Calculated properties

CdInAlO4 in R3m, +2% uniaxial strain along [0001]
functional: PBE+D3
remark: doubtful: the differences between the cells may be largely numerical noise or rounding
average electron effective mass: 0.20 m_0

rock-salt CrN in Fm-3m
functional: revPBE
remark: not the ground state
K_0: 202 GPa
expt.: bulk modulus = 257 GPa (powder, 300 K, synchrotron X-ray diffraction in a large-volume press)